Crystal	Space group	System	Functional	Remark	Result	experimental value
ordered Pt2Ge0.75Si0.25	#187	-	MACE-MPA-0 (machine-learned potential)	-	c11 211.5 GPa; c12 248.9 GPa; c13 153.4 GPa; c33 160.0 GPa; c44 27.36 GPa	-
ordered SnTe0.5Se0.5	#26	-	r2SCAN+rVV10	doubtful: it includes the strain energy of another functional's geometry	formation energy -0.36 eV atom⁻¹	-
CuSbBiS	#129	pressure: 3 GPa	LDA	-	mean density of states in a window of roughly ±0.2 eV centred on EF 0.426 states/eV per atom	-
NbOI2	-	two-dimensional crystal	PBEsol	-	electron affinity (EA) 4.36 eV	-
La2YLuO6	#6	-	PBE0	-	computed direct band gap 6.498 eV	-
VAl3O6	R3	-	LDA	-	largest single-site spin moment (m_max) 1.766 μB	-
Sr3HfZr2O9	P4/mmm	-	revTPSS	doubtful	hole eff. mass (directional harmonic avg.) 1.224 m_0	-
B2AlSb3	#44	-	PBEsol	-	minimum optical phonon frequency ω_min at the Γ point (imaginary modes negative) 54.14 cm-1	-
ordered In0.5Ga0.5Se	#187	constrained to the InGaS2 lattice	PBE+D3(BJ)	-	electron effective mass 0.45 m_0	-
V2PBr	#38	pressure: 10 GPa	PBE	doubtful	mean density of states in a window of roughly ±0.4 eV centred on EF 0.994 states/eV per atom; largest single-site spin moment (m_max) 0.497 μB	-
cubic perovskite CaMoO3	Pm-3m	-	PBE	-	cell length a 3.957 Å; crystal density 4.933 g/cm³; average nearest-neighbor distance 2.142 Å; shortest Mo–neighbor distance in the first coordination shell 1.978 Å; maximum first-shell Mo–neighbour separation r_max 1.978 Å	CaMoO3 (perovskite type, Pnma): density 5.171 g/cm³ (X-ray cell volume)
Ca2TiSiO6	#123	-1.5% uniaxial deformation along [001]	PBE	-	cell volume per atom 10.5 Å3/atom	unstrained Ca2TiSiO6 (Fm-3m): volume 10.17 Å³/atom (diffraction)
ordered Si0.5Sn0.5	#164	-	GFN1-xTB (tight binding)	-	c44 10.70 GPa	-
24R-SiC	-	-	RPBE	-	computed band gap 1.74 eV	band gap 2.73 eV (24-layer polytype, the lowest indirect exciton gap, at an unstated temperature)
Zn5S3SeTe	Imm2	-1% biaxial strain in the (001) plane	LAK	doubtful	hole eff. mass (directional harmonic avg.) 0.493 m_0	-
HfSi2O6	#21	pressure: 2 GPa	PET-OMAD-S (machine-learned potential)	-	cell volume per atom 16.6 Å3/atom	-